Simulation summary

| compound | space group | case | theory | remark | result | measured |
|---|---|---|---|---|---|---|
| Y3VO6 | Cmc21 | temperature: 300 | Boltzmann equation in r2SCAN | without scattering by spins | isotropic average of the lattice thermal conductivity tensor at room temperature (Boltzmann transport, r2SCAN meta-GGA) 4.49 W/m-K; minimum over directions of the r2SCAN lattice thermal conductivity (LTC) at room temperature 3.21 W/m-K; lattice thermal conductivity anisotropy κ_max/κ_min at room temperature (r2SCAN) 1.86 | - |
| Hg2BeTe3 | Cc | temperature: 300 | Boltzmann equation in r2SCAN+rVV10 | - | isotropic average of the lattice thermal conductivity tensor at room temperature (Boltzmann transport, r2SCAN meta-GGA) 0.67 W/m-K; lowest principal lattice thermal conductivity at room temperature from the phonon Boltzmann equation with r2SCAN force constants 0.61 W/m-K; max-to-min anisotropy ratio of the phonon thermal conductivity at room temperature from r²SCAN BTE calculations 1.24; mode-averaged phonon linewidth normalized by frequency at room temperature in r2SCAN with van der Waals corrections 5.0 % | - |
| ZnAl2GeN4 | Pmn2_1 | temperature: 300 | Boltzmann equation in r2SCAN | - | isotropic average of the lattice thermal conductivity tensor at room temperature (Boltzmann transport, r2SCAN meta-GGA) 70.17 W/m-K; lowest principal lattice thermal conductivity at room temperature from the phonon Boltzmann equation with r2SCAN force constants 63.19 W/m-K; max-to-min anisotropy ratio of the phonon thermal conductivity at room temperature from r²SCAN BTE calculations 1.17; mean phonon Γ/ω at room temperature (r2SCAN BTE) 0.44 %; coherence fraction κC/(κP + κC) at room temperature from r2SCAN BTE calculations 0.21 % | - |
| Cd2GeSiP4 | I-4 | temperature: 300 | Boltzmann equation in r2SCAN | - | isotropic average of the lattice thermal conductivity tensor at room temperature (Boltzmann transport, r2SCAN meta-GGA) 12.80 W/m-K; lowest principal lattice thermal conductivity at room temperature from the phonon Boltzmann equation with r2SCAN force constants 12.20 W/m-K; max-to-min anisotropy ratio of the phonon thermal conductivity at room temperature from r²SCAN BTE calculations 1.07; mean phonon Γ/ω at room temperature (r2SCAN BTE) 0.90 %; coherence fraction κC/(κP + κC) at room temperature from r2SCAN BTE calculations 0.44 % | - |
| CdZn4Se4S | I-4 | temperature: 300 | Boltzmann equation in r2SCAN | - | isotropic average of the lattice thermal conductivity tensor at room temperature (Boltzmann transport, r2SCAN meta-GGA) 7.64 W/m-K; minimum over directions of the r2SCAN lattice thermal conductivity (LTC) at room temperature 7.30 W/m-K; lattice thermal conductivity anisotropy κ_max/κ_min at room temperature (r2SCAN) 1.07; mean fractional phonon linewidth ⟨Γ/ω⟩ at room temperature from r²SCAN 1.4 %; coherence fraction κC/(κP + κC) at room temperature from r2SCAN BTE calculations 1.68 % | - |
| InGeTe3 | R-3 | temperature: 300 | Boltzmann equation in r2SCAN+rVV10 | - | isotropic average of the lattice thermal conductivity tensor at room temperature (Boltzmann transport, r2SCAN meta-GGA) 1.75 W/m-K; lowest directional κL at room temperature (r2SCAN+vdW) 0.697 W/m-K; max-to-min anisotropy ratio of the phonon thermal conductivity at room temperature from r²SCAN BTE calculations 3.26; mode-averaged phonon linewidth normalized by frequency at room temperature in r2SCAN with van der Waals corrections 2.6 %; coherence fraction κC/(κP + κC) at room temperature from r2SCAN BTE calculations 5.71 % | thermal conductivity 0.78 W/(m K) (polycrystal, 295 K, laser flash with Dulong-Petit heat capacity) |
| BeAl2SiN4 | Pc | temperature: 300 | Boltzmann equation in r2SCAN+rVV10 | - | isotropic average of the lattice thermal conductivity tensor at room temperature (Boltzmann transport, r2SCAN meta-GGA) 120.10 W/m-K; lowest principal lattice thermal conductivity at room temperature from the phonon Boltzmann equation with r2SCAN force constants 105.95 W/m-K; max-to-min anisotropy ratio of the phonon thermal conductivity at room temperature from r²SCAN BTE calculations 1.21; mean phonon Γ/ω at room temperature (r2SCAN BTE) 0.21 %; coherence fraction κC/(κP + κC) at room temperature from r2SCAN BTE calculations 0.16 % | - |
| Sc4SeS5 | Cm | temperature: 300 | Boltzmann equation in r2SCAN | - | isotropic average of the lattice thermal conductivity tensor at room temperature (Boltzmann transport, r2SCAN meta-GGA) 4.47 W/m-K; lowest principal lattice thermal conductivity at room temperature from the phonon Boltzmann equation with r2SCAN force constants 4.10 W/m-K; max-to-min anisotropy ratio of the phonon thermal conductivity at room temperature from r²SCAN BTE calculations 1.18; mean phonon Γ/ω at room temperature (r2SCAN BTE) 1.35 %; coherence fraction κC/(κP + κC) at room temperature from r2SCAN BTE calculations 4.56 % | - |
| stannite-type Cu2CdSiTe4 | - | temperature: 300 | Boltzmann equation in r2SCAN | - | isotropic average of the lattice thermal conductivity tensor at room temperature (Boltzmann transport, r2SCAN meta-GGA) 4.90 W/m-K; lowest principal lattice thermal conductivity at room temperature from the phonon Boltzmann equation with r2SCAN force constants 4.13 W/m-K; max-to-min anisotropy ratio of the phonon thermal conductivity at room temperature from r²SCAN BTE calculations 1.28; mean phonon Γ/ω at room temperature (r2SCAN BTE) 1.48 % | - |
| CdGaSbS | Pmn2_1 | temperature: 300 | Boltzmann equation in r2SCAN+rVV10 | - | isotropic average of the lattice thermal conductivity tensor at room temperature (Boltzmann transport, r2SCAN meta-GGA) 8.99 W/m-K; lowest principal lattice thermal conductivity at room temperature from the phonon Boltzmann equation with r2SCAN force constants 7.51 W/m-K; max-to-min anisotropy ratio of the phonon thermal conductivity at room temperature from r²SCAN BTE calculations 1.42; mean phonon Γ/ω at room temperature (r2SCAN BTE) 1.08 %; coherence fraction κC/(κP + κC) at room temperature from r2SCAN BTE calculations 0.58 % | - |
| Ga5As3Te3 | Cm | temperature: 300 | Boltzmann equation in r2SCAN+rVV10 | - | isotropic average of the lattice thermal conductivity tensor at room temperature (Boltzmann transport, r2SCAN meta-GGA) 8.11 W/m-K; lowest directional κL at room temperature (r2SCAN+vdW) 7.25 W/m-K; r2SCAN+rVV10 anisotropy ratio (max/min) of the lattice thermal conductivity at room temperature 1.21; mode-averaged phonon linewidth normalized by frequency at room temperature in r2SCAN with van der Waals corrections 0.7 %; coherence fraction κC/(κP + κC) at room temperature from r2SCAN BTE calculations 0.83 % | - |
| TiSnO4 | P-42_1m | temperature: 300, grain: 20 | Boltzmann equation in r2SCAN | - | isotropic average of the lattice thermal conductivity tensor at room temperature (Boltzmann transport, r2SCAN meta-GGA) 7.72 W/m-K; lowest principal lattice thermal conductivity at room temperature from the phonon Boltzmann equation with r2SCAN force constants 7.38 W/m-K; max-to-min anisotropy ratio of the phonon thermal conductivity at room temperature from r²SCAN BTE calculations 1.07; mean phonon Γ/ω at room temperature (r2SCAN BTE) 3.45 %; coherence fraction κC/(κP + κC) at room temperature from r2SCAN BTE calculations 8.98 %; average lattice thermal conductivity at room temperature for a grain size of 20 nm (r2SCAN) 3.97 W/m-K | - |
| Hf2TiO6 | Pbcn | temperature: 300, grain: 20 | Boltzmann equation in r2SCAN | - | isotropic average of the lattice thermal conductivity tensor at room temperature (Boltzmann transport, r2SCAN meta-GGA) 3.85 W/m-K; lowest principal lattice thermal conductivity at room temperature from the phonon Boltzmann equation with r2SCAN force constants 2.63 W/m-K; max-to-min anisotropy ratio of the phonon thermal conductivity at room temperature from r²SCAN BTE calculations 1.71; mean phonon Γ/ω at room temperature (r2SCAN BTE) 2.15 %; coherence fraction κC/(κP + κC) at room temperature from r2SCAN BTE calculations 15.79 %; average lattice thermal conductivity at room temperature for a grain size of 20 nm (r2SCAN) 2.18 W/m-K | - |
| La3SnS6 | Cm | temperature: 300, grain: 20 | Boltzmann equation in r2SCAN+rVV10 | - | isotropic average of the lattice thermal conductivity tensor at room temperature (Boltzmann transport, r2SCAN meta-GGA) 1.21 W/m-K; lowest principal lattice thermal conductivity at room temperature from the phonon Boltzmann equation with r2SCAN force constants 1.01 W/m-K; max-to-min anisotropy ratio of the phonon thermal conductivity at room temperature from r²SCAN BTE calculations 1.47; mean phonon Γ/ω at room temperature (r2SCAN BTE) 3.10 %; coherence fraction κC/(κP + κC) at room temperature from r2SCAN BTE calculations 21.00 %; average lattice thermal conductivity at room temperature for a grain size of 20 nm (r2SCAN+rVV10) 0.787 W/m-K | - |
| GeSiO4 | P3121 | temperature: 300 | Boltzmann equation in r2SCAN | - | isotropic average of the lattice thermal conductivity tensor at room temperature (Boltzmann transport, r2SCAN meta-GGA) 6.34 W/m-K; lowest principal lattice thermal conductivity at room temperature from the phonon Boltzmann equation with r2SCAN force constants 4.77 W/m-K; max-to-min anisotropy ratio of the phonon thermal conductivity at room temperature from r²SCAN BTE calculations 1.99; mean phonon Γ/ω at room temperature (r2SCAN BTE) 1.56 %; coherence fraction κC/(κP + κC) at room temperature from r2SCAN BTE calculations 5.82 % | - |
| BaBS3 | P2_1/c | temperature: 300 | Boltzmann equation in r2SCAN | - | isotropic average of the lattice thermal conductivity tensor at room temperature (Boltzmann transport, r2SCAN meta-GGA) 0.99 W/m-K; minimum over directions of the r2SCAN lattice thermal conductivity (LTC) at room temperature 0.53 W/m-K; lattice thermal conductivity anisotropy κ_max/κ_min at room temperature (r2SCAN) 3.06; mean fractional phonon linewidth ⟨Γ/ω⟩ at room temperature from r²SCAN 3.9 %; coherence fraction κC/(κP + κC) at room temperature from r2SCAN BTE calculations 17.50 % | - |
| Mg3In2Se6 | R-3m | temperature: 300 | Boltzmann equation in r2SCAN+rVV10 | - | isotropic average of the lattice thermal conductivity tensor at room temperature (Boltzmann transport, r2SCAN meta-GGA) 3.23 W/m-K; mean phonon Γ/ω at room temperature (r2SCAN BTE) 3.64 %; coherence fraction κC/(κP + κC) at room temperature from r2SCAN BTE calculations 6.55 % | - |
| Ga4SnSb2Te | I-4 | temperature: 300 | Boltzmann equation in r2SCAN+rVV10 | - | isotropic average of the lattice thermal conductivity tensor at room temperature (Boltzmann transport, r2SCAN meta-GGA) 12.99 W/m-K; lowest principal lattice thermal conductivity at room temperature from the phonon Boltzmann equation with r2SCAN force constants 12.31 W/m-K; max-to-min anisotropy ratio of the phonon thermal conductivity at room temperature from r²SCAN BTE calculations 1.08; mean phonon Γ/ω at room temperature (r2SCAN BTE) 0.78 %; coherence fraction κC/(κP + κC) at room temperature from r2SCAN BTE calculations 1.11 % | - |
| Mg2SeS | Pna2_1 | temperature: 300 | Boltzmann equation in r2SCAN | - | isotropic average of the lattice thermal conductivity tensor at room temperature (Boltzmann transport, r2SCAN meta-GGA) 11.10 W/m-K; lowest principal lattice thermal conductivity at room temperature from the phonon Boltzmann equation with r2SCAN force constants 10.56 W/m-K; max-to-min anisotropy ratio of the phonon thermal conductivity at room temperature from r²SCAN BTE calculations 1.14; mean phonon Γ/ω at room temperature (r2SCAN BTE) 0.79 %; coherence fraction κC/(κP + κC) at room temperature from r2SCAN BTE calculations 1.36 % | - |
| theta-alumina | C2/m | temperature: 300, grain: 20 | Boltzmann equation in r2SCAN | - | isotropic average of the lattice thermal conductivity tensor at room temperature (Boltzmann transport, r2SCAN meta-GGA) 37.86 W/m-K; lowest principal lattice thermal conductivity at room temperature from the phonon Boltzmann equation with r2SCAN force constants 28.19 W/m-K; max-to-min anisotropy ratio of the phonon thermal conductivity at room temperature from r²SCAN BTE calculations 1.76; mean phonon Γ/ω at room temperature (r2SCAN BTE) 0.71 %; coherence fraction κC/(κP + κC) at room temperature from r2SCAN BTE calculations 1.16 %; average lattice thermal conductivity at room temperature for a grain size of 20 nm (r2SCAN) 12.91 W/m-K | Al2O3 (phase not stated): thermal conductivity 30 W/(m K) (298 K, bulk) |
| PbTi2O6 | P-31m | temperature: 300 | Boltzmann equation in r2SCAN | - | isotropic average of the lattice thermal conductivity tensor at room temperature (Boltzmann transport, r2SCAN meta-GGA) 6.96 W/m-K; minimum over directions of the r2SCAN lattice thermal conductivity (LTC) at room temperature 6.55 W/m-K; lattice thermal conductivity anisotropy κ_max/κ_min at room temperature (r2SCAN) 1.09; mean fractional phonon linewidth ⟨Γ/ω⟩ at room temperature from r²SCAN 4.4 %; coherence fraction κC/(κP + κC) at room temperature from r2SCAN BTE calculations 7.94 % | - |
| Cu2BeGeS4 | I-4 | temperature: 300 | Boltzmann equation in r2SCAN | - | isotropic average of the lattice thermal conductivity tensor at room temperature (Boltzmann transport, r2SCAN meta-GGA) 8.26 W/m-K; lowest principal lattice thermal conductivity at room temperature from the phonon Boltzmann equation with r2SCAN force constants 8.23 W/m-K; max-to-min anisotropy ratio of the phonon thermal conductivity at room temperature from r²SCAN BTE calculations 1.00; mean phonon Γ/ω at room temperature (r2SCAN BTE) 1.71 %; coherence fraction κC/(κP + κC) at room temperature from r2SCAN BTE calculations 1.30 % | - |
| sphalerite (zinc sulfide) | - | temperature: 300, grain: 1 | Boltzmann equation in r2SCAN | - | isotropic average of the lattice thermal conductivity tensor at room temperature (Boltzmann transport, r2SCAN meta-GGA) 36.06 W/m-K; lowest principal lattice thermal conductivity at room temperature from the phonon Boltzmann equation with r2SCAN force constants 36.06 W/m-K; max-to-min anisotropy ratio of the phonon thermal conductivity at room temperature from r²SCAN BTE calculations 1.00; mean phonon Γ/ω at room temperature (r2SCAN BTE) 1.78 %; coherence fraction κC/(κP + κC) at room temperature from r2SCAN BTE calculations 1.07 %; average lattice thermal conductivity at room temperature for a grain size of 1 nm (BTE, r2SCAN) 0.582 W/m-K | thermal conductivity 27 W/(m K) (m-ZnS grade) |
| chalcopyrite copper gallium telluride | - | temperature: 300 | Boltzmann equation in r2SCAN | - | isotropic average of the lattice thermal conductivity tensor at room temperature (Boltzmann transport, r2SCAN meta-GGA) 11.83 W/m-K; lowest principal lattice thermal conductivity at room temperature from the phonon Boltzmann equation with r2SCAN force constants 11.83 W/m-K; max-to-min anisotropy ratio of the phonon thermal conductivity at room temperature from r²SCAN BTE calculations 1.00; mean phonon Γ/ω at room temperature (r2SCAN BTE) 1.00 %; coherence fraction κC/(κP + κC) at room temperature from r2SCAN BTE calculations 1.26 % | thermal conductivity 0.064 W/(cm K), or 6.4 W/(m K) (chalcopyrite) |